Task: estimate the PBE+D3(BJ) result for a selenium atom occupying a chlorine lattice site (SeCl) in CdCl2-type nickel chloride (7.14% Se doping, -4.5% biaxial strain in the (0001) plane).
Answer: lattice constant a 3.293 Å, lattice constant c 17.52 Å, mean distance from the doped site to its 3 nearest neighbours 2.360 Å and change in volume per atom -0.496 %

Q: What does r2SCAN give for monoclinic MnFe₂Co₂Ni₇ in P2/m?
A: The net magnetic moment is 1.5 μB/atom.

Task: estimate the PBE result for trigonal BaCd₂P₂ in P3̄m1.
Answer: computed widest gap near the Fermi level 0.712 eV and computed gap between filled and empty levels 0.712 eV
In the lab, it shows a band gap of 1.46 eV (powder, photoluminescence).

Q: What does PBEsol give for tetragonal SrZrO3 in I4/mcm?
A: The static dielectric constant is 50.
When SrZrO3 (Pnma) is measured, the static permittivity is 38 (ceramic, 293 K, at 1 MHz).

Q: What does WC give for a (001) film of TiAl2 (about 12 Å thick, with Si for the outermost Al)?
A: The work function is 4.0 eV.

Q: What does optB86b-vdW give for a neutral boron self-interstitial (Bᵢ) in hexagonal BN (boron nitride) in P6̄m2 (48-atom cell, N-rich growth conditions) (remark: doubtful: it includes the strain energy of another functional's geometry)?
A: The formation energy is 8.6 eV.

Q: What does PBE give for a neutral interstitial hydrogen atom (Hᵢ) in tetragonal ordered Hf₀.₅Zr₀.₂₅Ti₀.₂₅O₂ in I4̄ (24 atoms per supercell, pure elements as reference) (remark: doubtful)?
A: The formation energy is 2.1 eV.

Q: What does PBE give for a neutral Cd-on-Zn antisite in CdZnS2 in P63mc (32-atom cell, from the pure elements)?
A: The formation energy is 0.3 eV.

Task: estimate the PBEsol+D3(BJ) result for a thin (001)-oriented layer of CaAg (thickness: approx. 14 Å).
Answer: density of states within about 0.2 eV of the Fermi level 0.623 states/eV per atom

Task: estimate the PBE result for the monoclinic IrCoGeSi (001) surface in P2₁ (4.8 Å slab).
Answer: mean distance to the nearest neighbour 2.397 Å, distance between the film's outermost nuclei 3.170 Å and shortest distance between two atoms 2.372 Å

Q: What does LDA give for the trigonal RuWN₂ (112̄0) surface in P3m1 (5.6 Å slab)?
A: The density of states within about 0.2 eV of the Fermi level is 0.666 states/eV per atom.

Q: What does HSE06@PBE give for a neutral Te vacancy (next to 2 Bi and 1 Sb) in a sheet of BiSbSeTe2 (20-atom cell) (remark: doubtful)?
A: The electron affinity is 4.1 eV.

Q: What does PBEsol give for the (001) face of monoclinic HfSe₂ (hafnium diselenide) in P2₁/c (16.2 Å slab)?
A: The electron affinity is 4.5 eV.

Q: What does r2SCAN give for a neutral silicon antisite on the carbon site (SiC) (next to 1 Ge and 3 Si) in trigonal GeSiC in P3m1 (supercell size: 24 atoms)?
A: The density of states within about 0.4 eV of the Fermi level is 0.184 states/eV per atom.

Task: estimate the AM05 result for the tetragonal Ba₂Mn₂OSe₂F₂ (100) surface in I4/mmm (6.4 Å slab) (remark: doubtful: it includes the strain energy of another functional's geometry).
Answer: surface energy 0.8 J/m2

Task: estimate the rev-vdW-DF2 result for monoclinic Sn₂Re₂AsS₇ in Cm (distant dopant pair).
Answer: density of states within about 0.4 eV of the Fermi level 0.292 states/eV per atom